Computed values

ZrIrSi₂ [Pmc2₁, #26] / DFT (PBEsol) (remark: doubtful: the average over energy may be far from the value at the Fermi level itself, and can even change the other way) / mean density of states in a window of roughly ±0.2 eV centred on EF 0.504 states/eV per atom
ReAg₂Cl₆ [R-3, #148] / rVV10 (remark: not the ground state) / calculated E_gap 0.67 eV
ZnGeN₂ (zinc germanium nitride) [R3m, #160], +1.5% [11-20]/[1-100] shear strain / SevenNet-l3i5 (machine-learned potential) / softest optical mode frequency at q = 0 (negative if unstable) 120.5 cm-1
BaSrTi2O6 [Fm-3m], +3.38% shear strain between [001] and [110] / HSE03 / calculated minimum direct energy gap 2.806 eV; vs lab value: BaSrTi2O6 (alloy, Pm-3m): smallest direct gap 3.96 eV (film, optical transmittance)
TaRuCN [P3m1, #156] / DFT (PBE) (remark: doubtful: it includes the strain energy of another functional's geometry) / formation energy per atom -0.11 eV per atom
h-MgO [P63/mmc] / DFT (PBEsol) / mass density 3.026 g/cm^3 / mean nearest-neighbour (NN) spacing 2.016 Å / a 3.491 Å / unit cell dimension c 4.189 Å / d_min(Mg–any atom) 2.016 Å; vs lab value: MgO (magnesia, Fm-3m): density 3.58 g/cm³
AlBP₂ [P3m1, #156], at the lattice parameters of GaBP₂ / DFT (PBEsol) / calculated E_gap 0.35 eV
Ru₁₁Pt [Pmm2, #25], +1.5% [100] uniaxial strain / r2SCAN meta-GGA / maximum first-shell bond length around platinum 2.749 Å / average transverse strain -0.375 %
Sr2HgB2O6 [R-3m], -2% biaxial strain in the (0001) plane / r2SCAN meta-GGA / electron effective mass m* 0.38 m0
Ca₆Sb₃Br₂Cl [P31m, #157] / r2SCAN meta-GGA / mass density 3.108 g/cm^3 / mean nearest-neighbour (NN) spacing 2.962 Å / a 8.076 Å / unit cell dimension c 7.575 Å / Sb-site bond length averaged over the 6 nearest neighbours 3.102 Å
Pb₂SnNb₃O₉ [P4/mmm, #123], +1.5% [001]/[100] shear strain / WC / calculated E_gap 0.00 eV
In₂AlP₃ [P-3m1, #164] / DFT (PBEsol) / mean atomic volume 18.9 Å3/atom
BaPbO₂ [R-3m, #166] / DFT (PBEsol) / mass density 6.654 g/cm^3 / mean nearest-neighbour (NN) spacing 2.297 Å / unit cell dimension c 21.40 Å / Pb-site bond length averaged over the 2 nearest neighbours 2.182 Å
wurtzite zinc oxide, +2% [0001] uniaxial strain / DFT (PBE) / energy relative to the unstrained structure 2.138 meV/atom / uniaxial tensile stress (negative in compression) 3.002 GPa
SrSnS₃ [R3m, #160], at a pressure of 1 GPa / DFT (PBE) / ΔV/V -2.020 %
Re₂OsB₂ [P4/mbm, #127] / DFT-LDA / mean density of states in a window of roughly ±0.2 eV centred on EF 0.583 states/eV per atom
NiAl (nickel monoaluminide) [R-3m, #166], atoms initially in the CuPt-type arrangement / MEAM (force field) / G_VRH 62.23 GPa / isotropic Young's modulus in the Voigt–Reuss–Hill (VRH) scheme 162.1 GPa / elastic constant C11 190.6 GPa / elastic constant C12 75.18 GPa / elastic constant C13 130.1 GPa / elastic constant C33 217.8 GPa; vs lab value: NiAl (Pm-3m): shear modulus 71.5 GPa (polycrystal, 295 K); NiAl (B2, Pm-3m): Young's modulus 206 GPa
KCuO [I4/mmm, #139] / HSE06 hybrid DFT / calculated E_gap 2.94 eV
W₂Co₃Ag [R-3m, #166], at the lattice parameters of Ti₂Co₃Ag / optB88-vdW / magnetic moment per atom 0.79 μ_B/atom
ordered Hf₀.₅Ti₀.₅O₂ [C2/m, #12] / DFT (PBEsol) / electron effective mass m* 2.10 m0
Mn₃Ge [Pm-3m, #221] / r2SCAN meta-GGA / mean density of states in a window of roughly ±0.2 eV centred on EF 0.627 states/eV per atom / average vF 2.940 10⁵ m/s / spin polarization P close to the Fermi level -43.60 % / maximum local spin moment 3.174 Bohr magnetons; vs lab value: Mn3Ge (P63/mmc): ordered moment 2.2 μB (for Mn, give or take 0.1, at 10 K, by polarised neutron diffraction, on a single crystal)
Mg₄HfN₄ [P-43m, #215] / PET-MAD-S 1.6 (machine-learned potential) (remark: without LO-TO splitting) / highest-frequency Γ mode without LO–TO splitting 672 cm-1
PbHgS₂ [R3m, #160] / DFT (PBE) / formation energy per atom -0.26 eV per atom
CuFeSe₂ (copper iron selenide) [P-42m, #111] / DFT (PBEsol) (remark: not the ground state) / mean atomic volume 18.4 Å3/atom; vs lab value: CuFeSe2 (P-42c): volume 21.12 Å³/atom (diffraction)
HfGeO4 [P-4m2] / DFT (PBEsol) / formation energy per atom -2.40 eV per atom
cinnabar (mercury sulfide) [P3₂21, #154] / PBE+D3 / calculated E_gap 1.22 eV; vs lab value: band gap 2.0 eV (α (cinnabar, hexagonal))
Sc₄AlInN₆ [Pm, #6] / DFT (PBEsol) (remark: doubtful) / hole effective mass mh* harmonically averaged over directions 0.631 m0
MoS2, sheet, +0.5% uniaxial strain in its plane, at right angles to a shortest lattice vector / HSE06 hybrid DFT / ionization energy 6.42 eV
delta-niobium nitride / PET-OMat-S (machine-learned potential) / Debye temperature from elastic wave velocities 443.4 K; vs lab value: Debye temperature 363 K (calorimetric, heat capacity)
HfSnS₄ [P-3m1, #164] / PBE+D3(BJ) / softest optical mode frequency at q = 0 (negative if unstable) 26.17 cm-1 / orientationally averaged electronic relative permittivity εr,∞ 8.292
Sc5InN6 [C2/m], +3% biaxial strain in the (001) plane / DFT (PBEsol) (remark: doubtful: the k-points may have missed a band edge, or a crossing of bands) / electron effective mass m* 0.42 m0
AlGaP2 [P-4m2] / DFT (PBE) / mean atomic volume 20.9 Å3/atom